[HSE12] Zn2OS (space group I-42d, #122), (110) slab, 5.2 Å film: computed energy gap = 3.5 eV [lab value: ZnO0.5S0.5 (alloy): band gap = 2.6 eV (films by pulsed laser deposition and ALD)]
[HSE06] TlCu3Se2 (thallium copper selenide) (space group C2/m, #12): computed energy gap = 0.9 eV
[HSE12s] Co2Pd2Ni (space group R3m), (11-20) surface, 7.8 Å film: computed energy gap = 0.0 eV
[PBEsol+DMFT] Li2NiO2, (0001) film, about 10 Å thick: computed energy gap = 2.9 eV
[N12-SX] Ga2Te5 (gallium telluride) (space group I4/m, #87), (101) slab, 5.1 Å film: computed energy gap = 1.6 eV [lab value: Ga2Te5 (I4/m): smallest direct gap = 1.36 eV (film, optical absorption corrected for scattering)]
[WC] Rh2CoSn (space group I4/mmm), (100) surface, 8.0 Å film: computed energy gap = 0.0 eV
[HISS] ThOHCl (space group R-3m, #166), two-dimensional structure, 1 layer: computed energy gap = 6.3 eV
[HSE06] intermetallic ScHf3Pt2, (110)-oriented film, about 8 Å thick (on the ordered crystal's own axes), with Li for the outermost Sc: computed energy gap = 0.0 eV
[HSEsol] Fe13Si2 (iron silicide) (space group C2/m, #12), (001) slab, 14.0 Å film: computed energy gap = 0.0 eV
[vdW-DF3-opt1] BaAsF (space group C2/m, #12): computed energy gap = 0.0 eV
[DSH] Sr2ZnO3 (strontium zinc oxide) (space group Immm, #71): computed energy gap = 3.4 eV
[v2-sregTM] intermetallic Mg3Au2In (space group P4/mmm, #123), (101) slab, 9.5 Å film: computed energy gap = 0.0 eV